Calculated properties

Calculations on TiS3 (No. 11) with r2SCAN+rVV10 yield a lattice constant a of 4.996 Å, a b of 3.402 Å and a cell length c of 8.817 Å. In the lab, it shows a = 4.968, b = 3.401, c = 8.81 Å (295 K, powder X-ray diffraction, on the paper's own axes).
With DFT (r2SCAN), we obtain for Sb substituting for Ru in RuB2 (Pmmn) (1 in 8) a lattice constant a of 2.911 Å, a b of 4.706 Å, a cell length c of 4.074 Å, an average distance from the dopant site to its 8 nearest neighbors of 2.324 Å and a volumetric strain based on volume per atom of 3.600 %.